Simulation summary

[MS-B86bl] B₅Ga₂N₆P in #160: volume per atom = 8.3 Å^3/atom
[TM] BaIr in #194: volume per atom = 29.5 Å^3/atom
[GGA-PBEsol] D0a MoNi₃: volume per atom = 11.4 Å^3/atom [experiment: volume = 11.90 Å³/atom (diffraction)]
[HISS] Ge₄SSeTe₂ in #160, at 3 GPa: volume per atom = 23.2 Å^3/atom